bond-order (force field) run on zinc telluride in F-43m, cubic, [110] axis strained uniaxially by -1.5% finished: average volume per atom = 27.3 A^3/atom [measured: unstrained ZnTe (F-43m): volume 28.22 Å³/atom (diffraction)]